First-principles data

## MnFe<sub>3</sub>Ni<sub>12</sub> (space group P4/mmm)
MEAM (force field) results
remark: without LO-TO splitting
top optical phonon: 307 cm-1

## B2 WMo, (001) plane strained biaxially by +2%, remaining dimensions unchanged
DFT-PBEsol results
remark: without LO-TO splitting
top optical phonon: 173 cm-1

## Ga<sub>5</sub>AlP<sub>4</sub>As<sub>2</sub> (space group Cm)
PET-OMat-S (machine-learned potential) results
remark: without LO-TO splitting
top optical phonon: 424 cm-1

## TaPd (space group Pm-3m)
DFT-PBEsol results
remark: without LO-TO splitting
top optical phonon: 94 cm-1

## Mg<sub>2</sub>Sc<sub>2</sub>Co (space group I4/mmm)
PET-OMat-S (machine-learned potential) results
remark: without LO-TO splitting
top optical phonon: 268 cm-1

## YSc<sub>2</sub>Hf<sub>3</sub>N<sub>6</sub> (space group C2/m)
PET-OMAD-S (machine-learned potential) results
remark: without LO-TO splitting
top optical phonon: 598 cm-1

## acetonitrile (space group P2<sub>1</sub>/c)
DFT (LDA) results
remark: without LO-TO splitting
top optical phonon: 2994 cm-1
expt.: highest zone-centre phonon = 3000 cm⁻¹ (81 K, infrared transmission)

## lithium hexafluoroantimonate (space group Fm-3m)
DFT-PBEsol results
remark: without LO-TO splitting
top optical phonon: 654 cm-1